First-principles data

1. tungsten diarsenide (C2/m, monoclinic): OFR2 mean atomic volume 16.9 Å³ per atom
2. Al2Ir3Mn3Ta3Tl (Imm2, orthorhombic), (001) in-plane biaxial strain of -1.5%: r2SCAN mean atomic volume 14.4 Å³ per atom
3. MoPt2 (Immm, orthorhombic): HISS mean atomic volume 14.8 Å³ per atom; vs experiment: volume 14.77 Å³/atom (diffraction)
4. Br2CaO4 (Ccce, orthorhombic): HSE06+D3 mean atomic volume 16.4 Å³ per atom
5. Ru2AuAl3 (P4/mmm): r2SCAN mean atomic volume 14.0 Å³ per atom
6. Sc2PBi (P63/mmc), +1.5% biaxial strain in the (11-20) plane: optB88-vdW mean atomic volume 22.7 Å³ per atom
7. carbon diselenide (Cmce, orthorhombic), pressure: 3 GPa: PBEsol+D3(BJ) mean atomic volume 21.1 Å³ per atom
8. Fe4GeSi3 (Im-3m, cubic): TPSS mean atomic volume 10.6 Å³ per atom
9. Ag2CsF6Rh (R-3, rhombohedral): PBEsol mean atomic volume 17.4 Å³ per atom
10. CuNiP2Y (I-4m2, tetragonal): HSE06 mean atomic volume 14.5 Å³ per atom
11. Ti6PdAu (Pm-3): optPBE-vdW mean atomic volume 16.5 Å³ per atom
12. NbTa2W3 (P2/m, monoclinic): r2SCAN+SOC mean atomic volume 16.8 Å³ per atom
13. Cs2AgAuTe2 (Amm2): PBEsol mean atomic volume 35.7 Å³ per atom
14. silicon(IV) oxide (C222_1, orthorhombic), +1.5% uniaxial deformation along [001]: r2SCAN+D3(BJ) mean atomic volume 14.6 Å³ per atom; vs experiment: unstrained SiO2 (C2221): volume 15.08 Å³/atom (diffraction)
15. Al8LaMg3 (P3m1, trigonal): MACE-MPA-0 (machine-learned potential) mean atomic volume 19.7 Å³ per atom
16. wurtz-stannite Ag2CdS4Si, (010) in-plane biaxial strain of -0.8%: HSE06 mean atomic volume 22.3 Å³ per atom